Computed values

hybrid DFT (HSE06) gives HLaO (Fddd, #70) (at 6 GPa) a theoretical VBM–CBM gap of 3.1 eV.
DFT-PBE gives AlInP$_2$ (P$\bar{4}$m2, #115) (+0.5% uniaxial strain along [110]) a volume of 23 Å3/atom.
DFT (LDA) gives BrClK$_2$ (R$\bar{3}$m, #166) (+2.25% biaxial strain in the (0001) plane) a theoretical minimum vertical band gap of 4.489 eV.
DFT-PBE predicts that Pt8GeSi7 (Pm) (+1.2% biaxial strain in the (001) plane) has a longest Si–neighbour distance in the first coordination sphere of 2.954 Å and an out-of-plane strain normal to (001) of -1.080 %.
DFT-PBE predicts that AlAs$_2$Sc (P4/mmm, #123) (remark: doubtful) has a mean density of states in a window of roughly ±0.2 eV centred on E$_F$ of 0.238 states/eV per atom.
DFT-PBEsol gives CoNiSi$_2$ (P2$_1$, #4) (-2% uniaxial strain along [100]) a longest Ni–neighbour distance in the first coordination sphere of 2.745 Å and an average lateral strain of 0.660 %.
DFT-PBEsol predicts that NbO$_8$TaV$_2$ (Immm, #71) (+1.6% uniaxial strain along [001]) has a mean density of states in a window of roughly ±0.4 eV centred on E$_F$ of 0.522 states/eV per atom, a near-E$_F$ spin polarization of 85.24 % and a highest spin magnetic moment among all atomic sites of 1.515 μB.
PET-OMat-S (machine-learned potential) predicts that AsIn (-1% biaxial strain in the (001) plane) has a strain energy per atom of 1.397 meV/atom and a mean in-plane stress σ$_∥$ (positive = tensile) of -0.739 GPa.
DFT-PBE predicts that Co$_5$FePt$_6$ (Cmmm, #65) (+3% biaxial strain in the (001) plane) has a mean density of states in a window of roughly ±0.4 eV centred on E$_F$ of 1.148 states/eV per atom, a near-E$_F$ spin polarization of -61.72 %, a highest spin magnetic moment among all atomic sites of 3.035 μB and a mean in-plane stress σ$_∥$ (positive = tensile) of 11.56 GPa.
PBE+U gives NaMnVF6 (P42nm) a net spin moment of 0.8 Bohr magnetons per atom.
WC predicts that MoTaW$_2$ (P2/m, #10) (-1% uniaxial strain along [010]) has a theoretical VBM–CBM gap of 0.0 eV.
DFT-PBEsol predicts that TaNb3As2N2 (Cm) has a ⟨d⟩ from the N site to its 6 NNs of 2.313 Å.
DFT-PBE predicts that Hf3FeNi6 (P-1) has a net spin moment of 0.1 Bohr magnetons per atom.
DFT-PBE gives AuAg9In2 (Cmmm) (+2.4% biaxial strain in the (001) plane, other dimensions held) a mean density of states in a window of roughly ±0.4 eV centred on E$_F$ of 0.307 states/eV per atom and a mean in-plane stress σ$_∥$ (positive = tensile) of 3.666 GPa.
DFT (r2SCAN) gives SiGe (P63/mmc) a bulk modulus B of 82 GPa.
DFT-PBE gives Cl$_6$Cs$_2$Ru (Fm$\bar{3}$m, #225) a highest spin magnetic moment among all atomic sites of 1.230 μB.
DFT (r2SCAN) gives Mn$_2$MoO$_6$ (P4$_2$/mnm, #136) a net spin moment of 0.9 Bohr magnetons per atom.
DFT-PBEsol gives As$_2$GeOSi (P2$_1$, #4) a volume of 20 Å3/atom.
SevenNet-l3i5 (machine-learned potential) predicts that CoGe (F$\bar{4}$3m, #216) has a formation energy of 0.4 eV per atom.
DFT-PBEsol gives H$_2$HgO$_4$Sn (Pmc2$_1$, #26) (+1% biaxial strain in the (001) plane) (remark: doubtful: the gap is so narrow that the bands may be crossed or inverted) a theoretical minimum vertical band gap of 0.143 eV.
GFN1-xTB (tight binding) gives S$_3$Se$_5$W$_4$ (P3m1, #156) a direction-averaged hole mass m$_h$ (harmonic mean) of 0.772 m_e.
DFT-PBEsol predicts that HfTi3O8 (C222) (at 12 GPa) has a longest O–neighbour distance in the first coordination sphere of 2.072 Å and a relative volume change of -5.891 %.
optB88-vdW gives CGe$_5$Pb$_3$Si$_3$ (P3m1, #156) a mean density of states in a window of roughly ±0.4 eV centred on E$_F$ of 0.181 states/eV per atom.
PET-OMAD-S+D3(BJ) (machine-learned potential) predicts that Al$_2$GaInN$_4$ (P$\bar{4}$2m, #111) has a lowest zone-centre optic mode frequency (negative when imaginary) of 140.1 1/cm.
r²SCAN+rVV10 gives AsB$_2$N (P$\bar{6}$m2, #187) a theoretical minimum vertical band gap of 0.646 eV.
DFT-PBEsol predicts that a free-standing 2D crystal of S$_3$SeW$_2$ (+1.5% uniaxial strain along a shortest lattice vector, other dimensions held) (remark: doubtful) has an IP of 5.4 eV.
DFT (r2SCAN) predicts that Ni3Co3Sn2 (Pmm2) has a mean density of states in a window of roughly ±0.2 eV centred on E$_F$ of 0.758 states/eV per atom, a near-E$_F$ spin polarization of -43.04 % and a highest spin magnetic moment among all atomic sites of 1.543 μB.
DFT-PBEsol predicts that monoclinic BaBiO3 (C2/m) (-1.2% biaxial strain in the (010) plane) has a theoretical VBM–CBM gap of 0.0 eV.
PBEsol+D3(BJ) predicts that GaSe (C2/m, #12) has a CBM effective mass of 0.27 m_e. When GaSe (hexagonal, P63/mmc) is measured, the electron mass is 1.6 m_e (along c).
DFT-PBEsol predicts that As$_2$Mn$_2$PtRu (Pmn2$_1$, #31) has a formation energy of -0.2 eV per atom.
SevenNet-l3i5 (machine-learned potential) gives orthorhombic PtSi (Pnma) (-1.2% biaxial strain in the (001) plane) a volume of 15 Å3/atom. In experiments on unstrained PtSi (Pnma), the volume is 14.79 Å³/atom (diffraction).
DFT-PBEsol gives AgAuMg$_2$ (Pmm2, #25) (on the lattice of AuAgCd2) a theoretical VBM–CBM gap of 0.0 eV.